{"compound": "AuCo3Sb12", "space_group": "R-3, no. 148", "method": "HSE06 hybrid DFT", "calculated energy gap [eV]": 0.00}
{"compound": "N3Y4Zn", "space_group": "P6_3/mmc, no. 194", "method": "r2SCAN meta-GGA", "calculated energy gap [eV]": 0.00}
{"compound": "Tl2SnVBr6", "space_group": "P21/c", "method": "r²SCAN+U+rVV10", "calculated energy gap [eV]": 2.28}
{"compound": "AcAs2Au2K", "space_group": "P-3m1, no. 164", "method": "HSE06 hybrid DFT", "calculated energy gap [eV]": 0.00}
{"compound": "Pa2Se7Y2", "space_group": "Imm2, no. 44", "method": "HSE06 hybrid DFT", "calculated energy gap [eV]": 0.46}
{"compound": "C18F10S2", "space_group": "P-1, no. 2", "method": "HSE06 hybrid DFT", "calculated energy gap [eV]": 2.88}
{"compound": "C18H17Cl2NO5", "space_group": "P1, no. 1", "method": "HSE06 hybrid DFT", "calculated energy gap [eV]": 2.44}
{"compound": "Y8GeSb5", "space_group": "I-4", "method": "r²SCAN+rVV10", "calculated energy gap [eV]": 0.00}
{"compound": "Sr2Si2O5(OH)2·H2O", "space_group": "Fdd2, no. 43", "method": "HSE06 hybrid DFT", "calculated energy gap [eV]": 6.80}
{"compound": "L-cysteine form I (C3H7NO2S)", "method": "HSE06 hybrid DFT", "calculated energy gap [eV]": 6.16, "experimental value": "optical gap 4.62 eV (powder, UV transmission in KBr pellet)"}
{"compound": "La2Se7U2", "space_group": "Imm2, no. 44", "method": "HSE06 hybrid DFT", "calculated energy gap [eV]": 0.83}
{"compound": "GdNaO3Pd", "space_group": "C2/m, no. 12", "method": "HSE06 hybrid DFT", "calculated energy gap [eV]": 2.28}